We ran HSE06 on InAsAlN3 (P21) and found that its calculated minimum direct band gap is 2.276 eV.

We ran r2SCAN on AgTlTe2 (I-4m2, No. 119) and found that its calculated band gap is 0.00 eV. Measurements on AgTlTe2 (phase not stated) find a band gap of 0.6 eV.

We ran PBE+D3(BJ) on Bi4Te2Se (R-3m, No. 166) (uniaxial [1-100] strain of -0.8%) (remark: without LO-TO splitting) and found that its highest optical phonon frequency at Γ is 141 cm⁻¹.

We ran r2SCAN on InBSb2 (R3m, No. 160) (pressurized to 4.5 GPa) and found that its volume strain εV is -6.910 %.

We ran PBEsol on Sc4AlN5 (Immm, No. 71) ((001) biaxial strain, ε = +3%) (remark: doubtful: the gap is so narrow that the bands may be crossed or inverted) and found that its calculated band gap is 0.09 eV.

When SiGe3S8 (C2, No. 5) is calculated with PBEsol, the ΔHf is -0.36 eV per atom.

When NbReSn2S8 (Pmm2, No. 25) is calculated with MS2 (remark: doubtful: it includes the strain energy of another functional's geometry), the ΔHf is -0.38 eV per atom.

When Pd2Co3Si10 (R-3m, No. 166) is calculated with PET-OMat-S (machine-learned potential), the lowest q = 0 optical phonon frequency ν_opt (minus sign if imaginary) is 44.38 cm⁻¹.

We ran HSE06 on ScInN2 (Cm, No. 8) (uniaxial [100] strain of -3.6%) and found that its calculated band gap is 1.98 eV.

When BaWSb2 (I4/mmm, No. 139) is calculated with revTPSS, the DOS within ~0.2 eV of EF is 0.461 states/eV per atom.

We ran PET-OMat-S (machine-learned potential) on CoAg3Cu2 (P4mm, No. 99) and found that its stiffness matrix element C44 is 50.03 GPa.

We ran LDA on rhombohedral WS2 (remark: without LO-TO splitting) and found that its highest optical phonon frequency at Γ is 435 cm⁻¹. When WS2 (P63/mmc) is measured, the highest zone-centre phonon is 438.3 cm⁻¹ (powder, 300 K, infrared reflectance).